crystal; space group; system; functional; remark; result; experiment
Rh2NiTi3; P4/mmm, no. 123; -; r²SCAN; -; "density 7.920 g/cm³; mean distance to the nearest neighbour 2.634 Å; lattice constant a 2.986 Å; lattice constant c 9.598 Å; mean distance from the Ni site to its 8 nearest neighbours 2.591 Å"; -
LuYO3; Pnma, no. 62; +1.5% biaxial strain parallel to (001); HSE; -; calculated smallest direct gap 6.019 eV; -
Ga2MgGe; P4/mmm, no. 123; -; GGA-PBEsol; -; lowest optical phonon at the zone centre (negative if imaginary) 65.62 cm⁻¹; -
SnLu2; P63/mmc, no. 194; -; r2SCAN+SOC; -; formation energy -0.5 eV/atom; -
FeAsTe; P21/c, no. 14; ε_[010] = -2%, uniaxial; WC; -; calculated smallest direct gap 0.829 eV; -
CdZn2Se3; P31m; on the lattice of CdZn2S3; GGA-PBEsol; -; calculated smallest direct gap 1.322 eV; -
CuAu-I-type MnPt; -; +1.5% biaxial strain parallel to (110); PBEsol+SOC; -; "density of states within about 0.4 eV of the Fermi level 0.585 states/eV per atom; largest spin moment on one atom 3.647 μB; largest orbital moment on one atom, in size 0.036 μB"; unstrained MnPt (tetragonal, P4/mmm): ordered moment 4.3 μB (for Mn, 290 K)
Li2CsSb; Fm-3m, no. 225; -; GGA-PBEsol; -; "lowest optical phonon at the zone centre (negative if imaginary) 67.91 cm⁻¹; birefringence (extraordinary less ordinary index) 0.000"; -
NbO; Pm-3m; at 7.5 GPa; r²SCAN; -; volume 12 Å³/atom; NbO (Pm-3m) at ambient pressure: volume 12.44 Å³/atom (diffraction)
MgZn2P2; P-3m1; -; PBEsol+D3(BJ); -; volume 16 Å³/atom; -
Sr4MgS5; I4/mmm; -; SOGGA11; -; formation energy -1.7 eV/atom; -
SrZnSeO5; C2/c; -; LDA; doubtful: it includes the strain energy of another functional's geometry; formation energy -1.8 eV/atom; -